Computed values

| Compound | Symmetry | System | Theory | Result | measured |
|---|---|---|---|---|---|
| MgZnO2 | P4/mmm | +2.4% biaxial strain in the (110) plane, other dimensions held | HSE06 | computed Eg (direct) 4.178 eV | MgZnO2 (alloy, P63mc): band gap = 4.5 eV (film) |
| AuSb2 | Pa-3 | at 4 GPa | PBEsol | ν_VRH 0.366; vL (polycrystal) 3.818 km s⁻¹; polycrystalline transverse sound velocity 1.755 km s⁻¹; Debye temperature from elastic constants 204.9 K | AuSb2 (Pa-3) at ambient pressure: Debye temperature = 152 K (from 197Au recoil-free fraction, Mössbauer recoil-free fraction) |
| MoVC2 | P-3m1 | - | PET-OMat-S (machine-learned potential) | volume per atom 9.9 Å³/atom | - |
| ordered Sr0.25Ca0.75Te | Pm-3m, cubic | - | PET-OMAD-S (machine-learned potential) | K0 33 GPa | - |
| B2PSb | R3m, rhombohedral | -3% [0001] uniaxial strain | PBEsol | K0 141 GPa | - |
| hexagonal lithium iodide | - | - | HSE06 | computed Eg (direct) 5.494 eV | LiI (P63mc): optical gap = 6.12 eV (film, exciton spectrum) |
| scandium monosulfide | P6_3/mmc, hexagonal | - | r2SCAN | K0 104 GPa | - |
| VTa2C3 | P-3m1, trigonal | - | PET-OMat-S (machine-learned potential) | lowest zone-center optical phonon frequency (negative if imaginary) 91.70 1/cm | - |